First-principles data

| Crystal | Symmetry | Case | Functional | Mean atomic volume [A^3/atom] | measured |
|---|---|---|---|---|---|
| RhCu₆O₈ | No. 2 | - | r2SCAN | 11 | - |
| Cs₂TeO₄ | No. 62 | - | r2SCAN+rVV10 | 23 | - |
| Bi₂Ba₂O₅ | No. 14 | - | r2SCAN+rVV10 | 18 | - |
| Hg₂Pd₆Ta₃ | No. 71 | - | r2SCAN+rVV10 | 16 | - |
| orthorhombic PdSi | - | - | r2SCAN+rVV10 | 15 | volume 14.65 Å³/atom (diffraction) |
| AlLu₃O₆ | No. 36 | - | r2SCAN | 12 | - |
| As₄S₂₉ | No. 1 | - | r2SCAN+rVV10 | 27 | - |
| Pb₂Hf₂B | No. 166 | no spin | r2SCAN | 22 | - |
| Ta₃Ti₂HfYN₁₀ | No. 38 | - | r2SCAN | 12 | - |
| CsAlTe2 | I4/mcm | - | r2SCAN+rVV10 | 37 | - |
| BaPdZn | P4/nmm | - | PBEsol | 25 | - |
| MgBaLi₂Te₃ | No. 12 | - | r2SCAN | 33 | - |
| ZnBeSi₂As₄ | No. 112 | - | r2SCAN | 20 | - |
| SnSrAs₂ | No. 15 | - | r2SCANh | 30 | - |
| Cu₅Ca | No. 191 | - | r2SCAN | 15 | - |
| BiF₅ | No. 62 | - | r2SCAN+rVV10 | 16 | BiF5 (I4/m): volume 15.26 Å³/atom (diffraction) |
| ThGeO4 | P21/c | - | HSE06 | 13 | ThGeO4 (I41/amd): volume 14.24 Å³/atom (diffraction) |
| Ni2Cu7Be8Pb | P4/nmm | - | r2SCAN | 11 | - |
| Hf₄Y₃KSb₂Te₂O₂₄ | No. 147 | - | r2SCAN | 14 | - |
| BeLi₂O₂ | No. 33 | - | r2SCAN | 7 | - |
| TaHfLuO₆ | No. 19 | - | HSEsol | 12 | - |
| La2PbBi | I41/amd | - | r2SCAN+rVV10 | 35 | - |
| Lu₂GdCs₃O₆ | No. 193 | - | r2SCAN | 18 | - |
| KSrSc4Au6Ge6 | P3 | - | r2SCAN | 21 | - |